DFT results

Task: estimate the r²SCAN+rVV10 result for Cs1 Se3 Sn1 [P1̄, no. 2].
Answer: shear modulus 8.0 GPa, elastic modulus (E) 20.8 GPa, Poisson's ratio σ 0.30, density 4.80 g cm⁻³, bulk modulus 10.9 GPa and universal anisotropy factor AU 8.1
Experimentally, it has a density of 4.762 g/cm³ (triclinic, single crystal, X-ray density).

Q: What does DFT (r2SCAN) give for Ba1 Sr8 [C2/m, no. 12]?
A: The shear modulus is 5.0 GPa, the elastic modulus (E) is 12.9 GPa, the Poisson's ratio σ is 0.30, the density is 2.73 g cm⁻³, the bulk modulus is 10.6 GPa and the universal anisotropy factor AU is 10.

Task: estimate the DFT (r2SCAN) result for Ir2 Pd3 [R3̄m, no. 166].
Answer: shear modulus 100 GPa, elastic modulus (E) 264 GPa, Poisson's ratio σ 0.32, density 16 g cm⁻³, bulk modulus 247 GPa and universal anisotropy factor AU 0.75

Q: What does DFT (r2SCAN) give for Hf1 Nb1 Ti1 Zr1 [P4mm, no. 99]?
A: The shear modulus is 37.9 GPa, the elastic modulus (E) is 102 GPa, the Poisson's ratio σ is 0.35, the density is 8.39 g cm⁻³, the bulk modulus is 112 GPa and the universal anisotropy factor AU is 0.19.
Experimentally, Hf1 Nb1 Ti1 Zr1 (bcc solid solution, Im-3m) has a bulk modulus of 88.3 GPa (synchrotron XRD in diamond anvil cell).

Task: estimate the DFT (r2SCAN) result for ordered CaZnGe₀.₅Si₀.₅ [P6̄m2, no. 187].
Answer: shear modulus 47.2 GPa, elastic modulus (E) 111 GPa, Poisson's ratio σ 0.18, density 4.04 g cm⁻³, bulk modulus 53.9 GPa and universal anisotropy factor AU 0.74

Q: What does DFT (r2SCAN) give for Ge5 La3 [Fdd2, no. 43]?
A: The shear modulus is 40.4 GPa, the elastic modulus (E) is 102 GPa, the Poisson's ratio σ is 0.26, the density is 6.45 g cm⁻³, the bulk modulus is 69.2 GPa and the universal anisotropy factor AU is 0.15.

Q: What does r²SCAN+rVV10 give for Br1 In1 O1 [Pmmn, no. 59]?
A: The shear modulus is 22.5 GPa, the elastic modulus (E) is 56.2 GPa, the Poisson's ratio σ is 0.25, the density is 5.49 g cm⁻³, the bulk modulus is 27.7 GPa and the universal anisotropy factor AU is 3.3.

Task: estimate the DFT (r2SCAN) result for K3VMo3O13·2H2O [C2/m].
Answer: shear modulus 15.6 GPa, elastic modulus (E) 40.1 GPa, Poisson's ratio σ 0.28, density 3.41 g cm⁻³, bulk modulus 30.7 GPa and universal anisotropy factor AU 0.42

Q: What does DFT (r2SCAN) give for Co2 Sc2 Sn1 [Cmmm, no. 65]?
A: The shear modulus is 47.6 GPa, the elastic modulus (E) is 123 GPa, the Poisson's ratio σ is 0.29, the density is 6.19 g cm⁻³, the bulk modulus is 96.1 GPa and the universal anisotropy factor AU is 1.0.

Task: estimate the DFT (r2SCAN) result for La5 Ni2 Zn1 [I4/mcm, no. 140].
Answer: shear modulus 6.0 GPa, elastic modulus (E) 17.1 GPa, Poisson's ratio σ 0.43, density 6.75 g cm⁻³, bulk modulus 40.1 GPa and universal anisotropy factor AU 10

Q: What does DFT (r2SCAN) give for Ge1 Pd6 Sr2 [C2/m, no. 12]?
A: The shear modulus is 34.8 GPa, the elastic modulus (E) is 93.8 GPa, the Poisson's ratio σ is 0.35, the density is 8.57 g cm⁻³, the bulk modulus is 101 GPa and the universal anisotropy factor AU is 0.25.

Q: What does DFT (r2SCAN) give for Ca3 Fe4 P4 [I4̄3m, no. 217]?
A: The shear modulus is 52.4 GPa, the elastic modulus (E) is 127 GPa, the Poisson's ratio σ is 0.21, the density is 4.25 g cm⁻³, the bulk modulus is 72.8 GPa and the universal anisotropy factor AU is 0.24.